Heusler HfPd2Sn [Fm-3m] | r²SCAN | lattice constant a 6.560 angstrom | ρ 12.00 g/cc | mean NN distance 2.840 angstrom; vs experiment: a = 6.527 Å (cubic MnCu2Al-type full Heusler, 300 K, powder XRD)
LiTlZrF<sub>6</sub> [P312], +1.5% biaxial strain in the (0001) plane | r²SCAN (remark: without LO-TO splitting) | maximum zone-center phonon frequency (no LO-TO splitting) 571 cm⁻¹
Hg<sub>4</sub>SiGe<sub>3</sub>Te<sub>4</sub> [P3m1], -2.25% biaxial strain in the (0001) plane | GGA-PBEsol (remark: doubtful) | energy difference ΔE with respect to the unstrained lattice 4.803 meV per atom
SrAgSi [P63/mmc] | GGA-PBEsol | average volume per atom 24 Å³ per atom